Task: estimate the PW91 result for a (110) film of NiAl (about 8 Å thick, with Pt for the outermost Al).
Answer: work function 5.1 eV

Measurements on MoTe2 (P21/m) find a formation enthalpy of -84 kJ/mol (powder, 298.15 K, quoted from O'Hare and Hope).
Q: What does optB88-vdW give for 2H-MoTe$_{2}$ [P6$_{3}$/mmc, no. 194] (remark: doubtful: it includes the strain energy of another functional's geometry)?
A: The formation energy is -0.2 eV/atom.

Task: estimate the PBEsol result for RuNiGe$_{4}$ [R-3m, no. 166].
Answer: formation energy -0.2 eV/atom

Q: What does CHGNet 0.3.0 (machine-learned potential) give for the (100) TiNbO$_{4}$ surface [Cmmm, no. 65] (film thickness 9.9 Å)?
A: The surface energy is 0.6 J/m2.

Task: estimate the PBEsol result for the (010) PtNiCu$_{2}$ surface [Cm, no. 8] (film thickness 5.3 Å) (remark: doubtful).
Answer: spin polarisation near the Fermi level -64.78 %

Measurements on Ta2O5 (phase not stated) find an electron affinity of 3.3 eV.
Task: estimate the vdW-DF result for the (010) Ta$_{2}$O$_{5}$ surface [Pmmn, no. 59] (film thickness 19.5 Å).
Answer: electron affinity 4.5 eV

Task: estimate the PBE result for the (110) RuRhGa$_{2}$ surface [Fm-3m, no. 225] (film thickness 6.3 Å).
Answer: density of states within about 0.2 eV of the Fermi level 0.680 states/eV per atom

Q: What does PBE give for a thin film exposing the (11-20) face of SrSi$_{2}$ (~10 Å thick, outermost Sr replaced by Ca) (remark: doubtful)?
A: The density of states within about 0.2 eV of the Fermi level is 0.271 states/eV per atom.

Q: What does PBEsol give for TiMo$_{2}$RuN$_{2}$ [Imm2, no. 44]?
A: The volume is 12 Å³/atom.

Task: estimate the r2SCAN+D3(BJ) result for a thin film exposing the (11-20) face of ordered InP$_{0.5}$As$_{0.5}$ (t$_{film}$ ≈ 10 Å, surface ∥ parent {110}_cubic).
Answer: density of states within about 0.2 eV of the Fermi level 0.500 states/eV per atom

Q: What does HSEsol give for LaY$_{3}$Sc$_{4}$O$_{12}$ [Pm, no. 6] (remark: doubtful: it includes the strain energy of another functional's geometry)?
A: The energy of mixing from LaScO3 and YScO3 in the Pnma structure is 8.527 meV/atom.

Task: estimate the PW91 result for the (111) Cu3Au-type PtNi$_{3}$ surface (film thickness 10.6 Å).
Answer: spin polarisation near the Fermi level -75.34 % and largest spin moment on one atom 0.777 μB

Task: estimate the PBE result for CdCo$_{2}$Sb$_{2}$P$_{6}$O$_{24}$ [R-3, no. 148].
Answer: net magnetic moment 0.2 μB/atom

Q: What does PET-OMat-S+D3(BJ) (machine-learned potential) give for the (11-20) Hg$_{2}$ZnS$_{2}$Se surface [P3m1, no. 156] (film thickness 6.2 Å)?
A: The surface energy is 0.4 J/m2.

Task: estimate the r2SCAN result for the (110) ordered NiGa$_{0.5}$Al$_{0.5}$ surface [Fm-3m, no. 225] (film thickness 6.1 Å).
Answer: density of states within about 0.2 eV of the Fermi level 0.501 states/eV per atom

Q: What does PBEsol give for the (010) surface of MnCoP [Pnma] (5.1 Å film)?
A: The density of states within about 0.2 eV of the Fermi level is 0.656 states/eV per atom, the spin polarisation near the Fermi level is -9.95 % and the largest spin moment on one atom is 3.113 μB.

Q: What does PBEsol give for ordered Mg$_{0.5}$Cd$_{0.5}$ZrNi$_{2}$In [Amm2, no. 38]?
A: The density of states within about 0.4 eV of the Fermi level is 0.602 states/eV per atom.

Q: What does LDA give for ZrTe$_{2}$ [P-3m1, no. 164]?
A: The density of states within about 0.2 eV of the Fermi level is 0.343 states/eV per atom and the mean Fermi velocity is 5.332 10⁵ m/s.

Q: What does HSE06@PBE give for a 2D sheet of BiSbTe$_{3}$ [P2$_{1}$/m, no. 11] (2-layer slab)?
A: The ionization energy is 4.9 eV.

Task: estimate the HSE06 result for the (11-20) surface of Al2AsSb [P3m1] (10.4 Å film).
Answer: ionization energy 5.4 eV

Q: What does PBE give for the (010) surface of MnVP2 [Pmn21] (10.6 Å film) (remark: doubtful: it includes the strain energy of another functional's geometry)?
A: The surface energy is 2.4 J/m2.

Task: estimate the PBE+D3(BJ) result for a neutral Sn antisite on the Pt site (Sn$_\text{Pt}$) in SnPtSSe$_{3}$ [P3m1, no. 156] (24-atom supercell).
Answer: mean outward shift of the defect site's first shell of neighbours 0.166 Å and largest shift of a host atom 0.172 Å

Task: estimate the r2SCAN+rVV10 result for a neutral S antisite on the W site (S$_\text{W}$) in 3R-WS$_{2}$ [R3m, no. 160] (36-site supercell, μ_W at the W-rich limit) (remark: doubtful: it includes the strain energy of another functional's geometry).
Answer: formation energy 7.7 eV

Task: estimate the PBEsol result for Li2CP2 [Fmmm].
Answer: density 1.240 g/cm³, mean distance to the nearest neighbour 2.017 Å and mean distance from P to its nearest neighbour 1.646 Å

Q: What does HSE06@PBE give for antifluorite K$_{2}$S?
A: The calculated band gap is 3.3 eV.

Task: estimate the SevenNet-l3i5 (machine-learned potential) result for a neutral Li interstitial defect (Li$_\text{i}$) in ordered Si$_{0.5}$Ge$_{0.5}$ [Pm, no. 6] (32-site supercell, μ_Si at the Si-rich limit).
Answer: formation energy -0.2 eV

Q: What does optB86b-vdW give for a sheet of 3R-MoSSe [R3m] (1 layer) (remark: doubtful: it includes the strain energy of another functional's geometry)?
A: The formation energy is -0.8 eV/atom.

Q: What does HSE06 give for CsCdI$_{2}$Br [P4/mmm, no. 123]?
A: The calculated band gap is 0.9 eV.

As measured, MgO (Fm-3m) has a density of 3.58 g/cm³ (Irtran 5).
Q: What does PBE give for wurtzite MgO [P6$_{3}$mc, no. 186]?
A: The lattice constant a is 3.312 Å, the lattice constant c is 5.112 Å, the density is 2.756 g/cm³, the mean distance to the nearest neighbour is 1.990 Å and the shortest distance between two atoms is 1.990 Å.

Task: estimate the PW91 result for a neutral Se vacancy defect (Vac$_\text{Se}$) (site 5 of 5) in Cd$_{3}$Hg$_{3}$Se$_{5}$Te [P3m1, no. 156] (36-atom supercell).
Answer: net spin moment of the cell 0.000 μB and largest spin moment on one atom 0.000 μB

Q: What does PBEsol give for LaCo$_{4}$Ni [Cmmm, no. 65]?
A: The net magnetic moment is 0.9 μB/atom.

Task: estimate the revPBE result for YSc$_{2}$AlN$_{4}$ [Cm, no. 8] (remark: doubtful: it includes the strain energy of another functional's geometry).
Answer: formation energy -1.6 eV/atom